Simulation summary

According to N12, RbYRuH6 (space group F-43m) (on the lattice of KYRuH6) (remark: without LO-TO splitting) has a maximum zone-center phonon frequency (no LO-TO splitting) of 1797 cm^-1.

According to CHGNet 0.3.0 (machine-learned potential), trigonal CrAu2O2 (space group P-3m1) (-1% equibiaxial strain in (0001)) (remark: without LO-TO splitting) has a maximum zone-center phonon frequency (no LO-TO splitting) of 442 cm^-1.

According to PET-OMat-S (machine-learned potential), tetragonal MnCuGdGe2 (space group I-4m2) (remark: without LO-TO splitting) has a maximum zone-center phonon frequency (no LO-TO splitting) of 249 cm^-1.

According to PBEsol, ZrMg2Ga (space group I4/mmm) (remark: without LO-TO splitting) has a maximum zone-center phonon frequency (no LO-TO splitting) of 311 cm^-1.

At the r²SCAN level, L12 Ir3Ti (remark: without LO-TO splitting) shows a maximum zone-center phonon frequency (no LO-TO splitting) of 209 cm^-1.

According to LDA, monoclinic AlBr2 (space group C2/m) (remark: doubtful: it relaxed to a cell whose proportions differ from the given one's by over 8%; without LO-TO splitting) has a maximum zone-center phonon frequency (no LO-TO splitting) of 465 cm^-1.

At the r²SCAN level, In2SbPS6 (space group Pmn21) (remark: without LO-TO splitting) shows a maximum zone-center phonon frequency (no LO-TO splitting) of 491 cm^-1.

According to PBEsol, orthorhombic Bi2O2S (space group Pnnm) (uniaxially strained by -0.5% along [001]) (remark: doubtful: this method may have relaxed the cell to another structure than the given one; without LO-TO splitting) has a maximum zone-center phonon frequency (no LO-TO splitting) of 519 cm^-1.

According to PET-MAD-S 1.6 (machine-learned potential), hexagonal In3PdIrTi3 (space group P-6) (remark: without LO-TO splitting) has a maximum zone-center phonon frequency (no LO-TO splitting) of 239 cm^-1.

According to HSE06, orthorhombic CuTi3 (space group Immm) (remark: doubtful: it relaxed to a cell whose proportions differ from the given one's by over 8%; without LO-TO splitting) has a maximum zone-center phonon frequency (no LO-TO splitting) of 299 cm^-1.

At the PBEsol level, tetragonal YLa2Ag (space group P4mm) (remark: without LO-TO splitting) shows a maximum zone-center phonon frequency (no LO-TO splitting) of 118 cm^-1.

According to Stillinger-Weber (force field), trigonal Hg2Zn2SeTe3 (space group P3m1) (remark: without LO-TO splitting) has a maximum zone-center phonon frequency (no LO-TO splitting) of 272 cm^-1.

According to SevenNet-0 (machine-learned potential), Ca2CdO3 (space group Immm) (remark: without LO-TO splitting) has a maximum zone-center phonon frequency (no LO-TO splitting) of 393 cm^-1.

Measurements on Al2O3 (corundum, R-3c) find a highest zone-centre phonon of 751 cm⁻¹ (ceramic, Raman backscattering). According to r²SCAN, rhombohedral Al2O3 (space group R-3) (remark: without LO-TO splitting) has a maximum zone-center phonon frequency (no LO-TO splitting) of 751 cm^-1.

According to PET-OMAD-S (machine-learned potential), 211 MAX phase AlTa2C (-1.2% equibiaxial strain in (10-10)) (remark: without LO-TO splitting) has a maximum zone-center phonon frequency (no LO-TO splitting) of 709 cm^-1.

According to rVV10, trigonal PtHfSe3Te (space group P3m1) (+1.5% equibiaxial strain in (0001), other strain components zero) (remark: without LO-TO splitting) has a maximum zone-center phonon frequency (no LO-TO splitting) of 195 cm^-1.

According to r²SCAN, tetragonal Pd2LaMgLi (space group I-4m2) (+1.6% uniaxial deformation along [100], cell otherwise fixed) (remark: without LO-TO splitting) has a maximum zone-center phonon frequency (no LO-TO splitting) of 371 cm^-1.

At the HSE06 level, cubic NbLuO4 (space group F-43m) (remark: without LO-TO splitting) shows a maximum zone-center phonon frequency (no LO-TO splitting) of 984 cm^-1.

According to HISS, cubic RhNb3 (space group Fm-3m) (remark: without LO-TO splitting) has a maximum zone-center phonon frequency (no LO-TO splitting) of 245 cm^-1.

At the PET-OMat-S (machine-learned potential) level, LaIrPt (space group P-6m2) (remark: without LO-TO splitting) shows a maximum zone-center phonon frequency (no LO-TO splitting) of 190 cm^-1.

In experiments on unstrained GaN (F-43m), the highest zone-centre phonon is 552 cm⁻¹. According to PET-OMat-S (machine-learned potential), B1 GaN (+1.5% equibiaxial strain in (110)) (remark: without LO-TO splitting) has a maximum zone-center phonon frequency (no LO-TO splitting) of 196 cm^-1.

According to PBEsol, Si2CN4 (space group Aea2) (+2.4% uniaxial strain along [100], other dimensions held) (remark: without LO-TO splitting) has a maximum zone-center phonon frequency (no LO-TO splitting) of 2284 cm^-1.

At the rigid-ion Morse (force field) level, orthorhombic SrBa2O3 (space group Immm) (remark: without LO-TO splitting) shows a maximum zone-center phonon frequency (no LO-TO splitting) of 372 cm^-1.

At the r²SCAN level, rhombohedral Al4In4NAs7 (space group R3m) (P = 3 GPa) (remark: without LO-TO splitting) shows a maximum zone-center phonon frequency (no LO-TO splitting) of 722 cm^-1.

According to LDA, cubic BiZnCu (space group F-43m) (remark: without LO-TO splitting) has a maximum zone-center phonon frequency (no LO-TO splitting) of 161 cm^-1.

According to PET-MAD-S 1.6 (machine-learned potential), hexagonal ZnNb5 (space group P-62m) (remark: without LO-TO splitting) has a maximum zone-center phonon frequency (no LO-TO splitting) of 218 cm^-1.

At the r²SCAN level, monoclinic SnCu2MgTe3Se (space group Cm) (remark: without LO-TO splitting) shows a maximum zone-center phonon frequency (no LO-TO splitting) of 279 cm^-1.

According to PET-MAD-S 1.6 (machine-learned potential), ZrRhPdAu (space group Pmmm) (+0.8% uniaxial strain along [010]) (remark: without LO-TO splitting) has a maximum zone-center phonon frequency (no LO-TO splitting) of 188 cm^-1.

Experimentally, NbInO4 (P2/c) has a highest zone-centre phonon of 817 cm⁻¹ (powder, Raman spectroscopy). According to HSE06, monoclinic NbInO4 (remark: without LO-TO splitting) has a maximum zone-center phonon frequency (no LO-TO splitting) of 825 cm^-1.

At the SevenNet-l3i5 (machine-learned potential) level, orthorhombic MnBaN3 (space group Cmcm) (remark: without LO-TO splitting) shows a maximum zone-center phonon frequency (no LO-TO splitting) of 1397 cm^-1.

At the PET-OMAD-S (machine-learned potential) level, tetragonal AlAg5 (space group P4/mmm) (uniaxially strained by -1.5% along [100]) (remark: without LO-TO splitting) shows a maximum zone-center phonon frequency (no LO-TO splitting) of 250 cm^-1.

At the rVV10 level, orthorhombic WNbS4 (space group Amm2) (remark: without LO-TO splitting) shows a maximum zone-center phonon frequency (no LO-TO splitting) of 399 cm^-1.